| Compound | Space group | System | Functional | Remark | Result | lab value |
|---|---|---|---|---|---|---|
| trigonal MgCdBe₂Te₄ | No. 156 | - | WC | - | formation enthalpy -0.40 eV/atom | - |
| Ga2Al4Sb5As | Cm | - | DFT (LDA) | doubtful: it includes the strain energy of another functional's geometry | formation enthalpy -0.18 eV/atom | - |
| Mg4SeSTe2 | Aem2 | - | optPBE-vdW | - | S-wave velocity of the polycrystalline material 2.171 km/s; Debye temperature Θ_D from the average sound velocity 235.2 K | - |
| Lu2C2N4O | C2/c | - | DFT (r2SCAN) | doubtful | hole eff. mass (directional harmonic avg.) 1.546 m_0 | - |
| tetragonal NiAg₇ | No. 139 | - | EAM (force field) | - | arithmetic mean of the Voigt and Reuss shear moduli 34.84 GPa; E_VRH 94.64 GPa; elastic stiffness coefficient c11 136.8 GPa; elastic stiffness coefficient c12 100.7 GPa; elastic stiffness coefficient c13 97.78 GPa; elastic stiffness coefficient c33 135.7 GPa | - |
| tetragonal CrNi₅Cu₂ | No. 139 | - | hybrid DFT (HSE06) | doubtful: it relaxed to a cell whose proportions differ from the given one's by over 8% | calculated bandgap energy 0.00 eV | - |
| Fe2Co3 | P3m1 | -2% uniaxial strain along [0001] | DFT (PBEsol) | - | volume 10.6 A^3/atom | - |
| cubic LiNbIrIn | No. 216 | - | vdW-DF-C09 | - | formation enthalpy -0.39 eV/atom | - |
| tetragonal AgLiMnAsTe₄ | No. 82 | - | PBEsol+SOC | - | density of states N(E) averaged over approximately E_F ± 0.2 eV 0.238 states/eV per atom; highest spin magnetic moment among all atomic sites 3.955 μ_B; maximum absolute local orbital moment 0.059 μ_B | - |
| C10H6Se2 | P-1 | at 1.5 GPa | DFT (LDA) | - | electron effective mass m* 1.23 m_0 | - |
| rhombohedral CsRb₃Gd₄S₈ | No. 166 | at the lattice parameters of CsRb₃Gd₄Se₈ | HSE12 | - | net magnetic moment μ 1.75 μB/atom | - |
| monoclinic In₂Al₂Se₃Te | No. 6 | - | HSE06+D3(BJ) | doubtful: it includes the strain energy of another functional's geometry | formation enthalpy -0.60 eV/atom | - |
| tetragonal V₂CrIr₂CuGa₂ | No. 115 | - | MACE-MPA-0 (machine-learned potential) | without LO-TO splitting | highest optical phonon frequency at Γ 227 cm-1 | - |
| Sn3C2 | I-4m2 | - | DFT (PBEsol) | - | formation enthalpy 0.92 eV/atom | - |
| rhombohedral lead zirconate (PbZrO₃) | No. 148 | +1% [0001] uniaxial strain | DFT (PBEsol) | doubtful: it relaxed to a cell whose proportions differ from the given one's by over 8% | volume 16.2 A^3/atom | unstrained PbZrO3 (Pbam): volume 14.27 Å³/atom (100 K, diffraction) |
| tetragonal Sc₃Co₂Zn | No. 123 | - | HISS | - | net magnetic moment μ 0.12 μB/atom | - |
| TiC | Cmmm | - | DFT (PBEsol) | - | density of states N(E) averaged over approximately E_F ± 0.2 eV 0.280 states/eV per atom; average electron speed at the Fermi level 4.746 10⁵ m/s | - |
| tetragonal Ca₂V₂Ni₁₁Pd | No. 139 | - | DFT (r2SCAN) | - | density of states N(E) averaged over approximately E_F ± 0.4 eV 0.840 states/eV per atom | - |
| tetragonal EuIr₂Sb₂ | No. 139 | - | PBEsol+SOC | - | net magnetic moment μ 1.41 μB/atom | - |
| tetragonal InGa₂AlP₄ | No. 111 | - | PET-OMat-S (machine-learned potential) | - | formation enthalpy -0.41 eV/atom | - |
| tetragonal Sr₃Tl | No. 123 | at the lattice parameters of Sr₃Al | HSE12s | - | arithmetic mean of the Voigt and Reuss shear moduli 11.49 GPa; E_VRH 29.04 GPa; elastic stiffness coefficient c11 34.54 GPa; elastic stiffness coefficient c12 12.37 GPa; elastic stiffness coefficient c13 15.80 GPa; elastic stiffness coefficient c33 27.23 GPa | - |
| fct CoPt | - | - | SCAN+rVV10 | - | density of states N(E) averaged over approximately E_F ± 0.2 eV 0.704 states/eV per atom; average electron speed at the Fermi level 4.850 10⁵ m/s; spin polarization P close to the Fermi level -57.19 %; highest spin magnetic moment among all atomic sites 2.151 μ_B | ordered moment 1.7 μB (for Co, on a powder) |
| tetragonal Nb₅IrGa₂ | No. 139 | - | r2SCAN+SOC | - | volume 16.7 A^3/atom | - |
| RuIn3 | P42/mnm | +3% biaxial strain in the (110) plane | PET-OMat-S+D3(BJ) (machine-learned potential) | - | total energy per atom referenced to zero strain 19.48 meV/atom; average of the two in-plane principal stresses (tension taken as positive) 4.447 GPa | - |